PBE run on rhombohedral ordered AlP₀.₄As₀.₆ (space group No. 160) finished: calculated direct gap Eg,dir = 2.030 eV
HSE06@PBE run on CdMgSSe (space group R3m), (11-20) surface, 8.3 Å film finished: calculated direct gap Eg,dir = 3.018 eV
PBEsol run on 2H-Si (0001), H-terminated 9.5 Å slab finished: calculated direct gap Eg,dir = 1.412 eV; vs experiment: bulk Si (phase not stated): smallest direct gap = 3.4 eV (4.2 K, at the Γ point)
PBE run on orthorhombic CGeSi₄ (100) (space group No. 44), 3.6 Å thick film finished: calculated direct gap Eg,dir = 0.320 eV
r²SCAN+rVV10 run on cubic PtK₂Br₆ (111), 18.3 Å thick film finished: calculated direct gap Eg,dir = 1.498 eV
HSE06@PBE run on orthorhombic ZnCd₂Te₃ (110) (space group No. 36), 4.4 Å thick film finished: calculated direct gap Eg,dir = 3.196 eV
HSE06@PBE run on AlB2P2Sb (space group P3m1) finished: calculated direct gap Eg,dir = 1.271 eV
PBE0@PBE run on orthorhombic Al₂GaP₂N (space group No. 44) finished: calculated direct gap Eg,dir = 2.228 eV
GLLB-SC run on orthorhombic MgSiN₂ finished: calculated direct gap Eg,dir = 6.844 eV; vs experiment: MgSiN2 (Pna21): smallest direct gap = 6.35 eV (film, optical transmittance)
HSE06@PBE run on Ga3PAs2 (space group Pmn21), (100) surface, 4.0 Å film finished: calculated direct gap Eg,dir = 2.507 eV
PBEsol run on orthorhombic Si₂CGe (100) (space group No. 31), 10.0 Å thick film finished: calculated direct gap Eg,dir = 0.607 eV
PBE run on hexagonal ZrSiC₂ (101̄0) (space group No. 186), 8.5 Å thick film finished: calculated direct gap Eg,dir = 0.502 eV
r²SCAN run on tetragonal TlCsClI (space group No. 99) finished: calculated direct gap Eg,dir = 2.927 eV
PBE run on monoclinic ordered Hf₀.₅Ti₀.₅O₂ (010) (space group No. 11), 3.6 Å thick film finished: calculated direct gap Eg,dir = 3.955 eV
r²SCAN+rVV10 run on monoclinic ordered Bi₂S₁.₅Te₁.₅ (space group No. 8), freestanding sheet, layer number N = 1 finished: calculated direct gap Eg,dir = 1.580 eV; vs experiment: bulk Bi2S1.5Te1.5 (alloy, R-3m): band gap = 0.2 eV (ARPES at 10-80 K)
HSE03 run on orthorhombic Sb₂Se₃ (space group No. 62), freestanding sheet, layer number N = 1 finished: calculated direct gap Eg,dir = 1.226 eV; vs experiment: bulk Sb2Se3 (orthorhombic, Pnma): smallest direct gap = 1.17 eV (298 K)
LDA run on triclinic Sn₃Se₂S₄ (space group No. 2), freestanding sheet, 2L finished: calculated direct gap Eg,dir = 1.097 eV
LDA run on hexagonal BN (space group No. 187), freestanding sheet, 5L finished: calculated direct gap Eg,dir = 4.295 eV; vs experiment: BN (hexagonal (layered), P63/mmc): smallest direct gap = 6.42 eV (film, 300 K, photocurrent excitation spectroscopy)
PW91 run on orthorhombic GeSc₂SeTe₃ (100) (space group No. 44), 11.4 Å thick film finished: calculated direct gap Eg,dir = 0.844 eV
PBEsol+D3 run on orthorhombic AlGaInSb₃ (100) (space group No. 44), 11.1 Å thick film finished: calculated direct gap Eg,dir = 0.675 eV
PBEsol run on alpha-AlLiO₂ (112̄0) (space group No. 166), 14.0 Å thick film finished: calculated direct gap Eg,dir = 3.633 eV
HSE06@PBE run on monoclinic GaInS₃ (010) (space group No. 8), 5.8 Å thick film finished: calculated direct gap Eg,dir = 3.019 eV; vs experiment: bulk GaInS3 (P61): band gap = 2.73 eV (imaging spectroscopic ellipsometry)
PBE0@PBE run on 2H ε-GaSe, freestanding sheet, 2L finished: calculated direct gap Eg,dir = 2.919 eV; vs experiment: bulk GaSe (ε, P-6m2): smallest direct gap = 2.03 eV (single crystal, 300 K, from excitonic lineshape fit to absorption edge, E perpendicular to c, optical absorption)
HSE06@PBE run on monoclinic ordered In₀.₇₅Ga₀.₂₅Se (space group No. 11), freestanding sheet, layer number N = 1 finished: calculated direct gap Eg,dir = 2.388 eV